Simulation summary

crystal; space group; system; theory; remark; result; measured
cadmoselite (cadmium selenide); -; -; AM05; -; "shear modulus (Hill average) 15.03 GPa; Young's modulus (Hill average) 40.93 GPa; elastic constant C11 70.97 GPa; elastic constant C12 41.58 GPa; elastic constant C13 34.80 GPa"; shear modulus 15.3 GPa, Young's modulus 42.17 GPa (polycrystal, 295 K, from pulse-echo speeds of sound), C11 74.1 GPa (hexagonal, single crystal, constant electric field), C12 46.09 GPa (wurtzite, single crystal, 298 K, adiabatic), C13 38.9 GPa
monoclinic CoGe2NiSi4; Pm; -; DFT (PBE); -; density of states within about 0.2 eV of the Fermi level 0.387 states/eV per atom; -
chromium oxybromide; -; isolated sheet; hybrid DFT (HSE06); -; ionization energy 6.95 eV; -
trigonal InGaSb2; P3m1; ε_[11-20] = +2%, uniaxial; HSEsol; doubtful: the step to a band edge, which was taken from another method's bands, may not hold here; calculated band gap 0.00 eV; unstrained Ga0.5In0.5Sb (alloy, F-43m): band gap 0.34 eV
rhombohedral Nb3Cr8Al; R3m; -; DFT (PBE); -; net magnetic moment 0.00 μB/atom; -
cubic perovskite STO; -; ε_[110] = +2%, uniaxial; DFT-LDA; -; calculated smallest direct gap 2.059 eV; unstrained SrTiO3 (Pm-3m): smallest direct gap 3.85 eV (spectroscopic ellipsometry at room temperature)
tetragonal HfGe2SnO8; P-4m2; -; MACE-MPA-0 (machine-learned potential); without LO-TO splitting; highest zone-center phonon frequency 741 cm-1; -
tetragonal YBiV2O8; I-4m2; biaxial ε∥ = -3%, (110) plane; DFT (PBEsol); -; strain normal to the (110) plane 4.283 %; -
AlTaO4; P2/c; -; DFT (PBEsol); -; "lowest optical phonon at the zone centre (negative if imaginary) 121.4 cm⁻¹; mean electronic relative permittivity 4.645; long-wavelength refractive index (mean over directions) 2.155"; -
rock-salt niobium monocarbide; -; -; DFT-LDA; without LO-TO splitting; highest zone-center phonon frequency 552 cm-1; zone-centre TO phonon 17 THz, or 567 cm⁻¹ (zone-centre optical mode, TO and LO not distinguished)
wurtzite AlN; P63mc; -1.5% uniaxial strain along [11-20]; DFT (PBE); -; "energy relative to the unstrained cell 2.467 meV/atom; uniaxial stress, positive in tension -4.884 GPa"; -
hcp copper; P6_3/mmc; biaxial ε∥ = -2%, (0001) plane; DFT (PBE); -; lowest optical phonon at the zone centre (negative if imaginary) 95.47 cm⁻¹; -
orthorhombic NbWCP; Pmma; -; SCAN; -; density of states within about 0.2 eV of the Fermi level 0.466 states/eV per atom; -
monoclinic SnGe2S3; Cm; -; DFT (PBE); -; formation energy -0.28 eV/atom; -
W2MoS3Se3; Cm; +1.5% biaxial strain in the (001) plane, other dimensions held; GFN1-xTB (tight binding); -; calculated smallest direct gap 1.548 eV; -
YVCoAu; Amm2; at 2.5 GPa; DFT (PBE); -; volume 18.7 Å³/atom; -